DFT results

* Y2In2GaN5 (R-3m): LDA (VWN) me* 0.16 m_0
* GeO2 (Pna21): GGA-PBEsol (remark: doubtful: two programs disagree under PBEsol) atomic volume 15.6 Å^3/atom; vs observed: GeO2 (P42/mnm): volume 9.20 Å³/atom (diffraction)
* ZrRuRhGa (F-43m), +1.12% [110]/[001] shear strain: HSE06 near-Fermi-level density of states (DOS, window half-width ≈ 0.2 eV) 0.038 states/eV per atom, strain energy per atom 0.700 meV/atom, tangential stress 1.311 GPa
* Ag2MgGeSe2Te2 (C2): SevenNet-0 (machine-learned potential) Voigt–Reuss–Hill shear modulus 8.11 GPa, aggregate Young's modulus Y (VRH) 22.81 GPa, isotropic Poisson ratio (VRH) 0.405, isotropic aggregate VP 3.169 km s⁻¹, isotropic aggregate VS 1.264 km s⁻¹, Debye temperature from elastic constants 137.7 K
* Co3Pt6Ni2Pd (P-1): MACE-MPA-0 (machine-learned potential) atomic volume 14.0 Å^3/atom
* Ti2WAl3 (P-3m1): GGA-PBEsol resistivity–mean free path product in the basal plane 36.87 10⁻¹⁶ Ω m², c-axis resistivity–mean free path product 12.05 10⁻¹⁶ Ω m², isotropic Poisson ratio (VRH) 0.307, isotropic aggregate VP 5.931 km s⁻¹, isotropic aggregate VS 3.129 km s⁻¹, Debye temperature from elastic constants 418.7 K
* KGaO2 (P6_3/mmc): LDA me* 0.33 m_0
* MoCl6 (P-31m), at 2 GPa: HSE06+D3 lowest zone-center optical phonon frequency (negative if imaginary) 78.88 cm-1
* Mg3Cu2Zn (Cmmm), on the lattice of Mg3Au2Zn: HSE06 computed energy gap 0.00 eV
* CsPbTlCl6 (P312), (11-20) in-plane biaxial strain of +2%, no out-of-plane cell relaxation: HISS computed energy gap 3.52 eV
* YAu4Ag2 (I4/mmm): HSE12s near-Fermi-level density of states (DOS, window half-width ≈ 0.2 eV) 0.434 states/eV per atom
* Ir2CoNiCu2Al6 (I4mm): GGA-PBEsol bulk modulus K 182 GPa
* Sr2GeO4 (Ama2): PET-MAD-S 1.6+D3(BJ) (machine-learned potential) relative total energy (P21/c phase taken as zero) 62.95 meV/atom
* Al2In2BiAsSb2 (Fmm2): HISS atomic volume 30.4 Å^3/atom
* HfZrO4 (I-4m2), -1.5% biaxial strain in the (001) plane: HSE06 computed Eg (direct) 6.120 eV
* Ti2W4CN5 (P3m1): TM (remark: doubtful: it includes the strain energy of another functional's geometry) ΔEf -0.65 eV per atom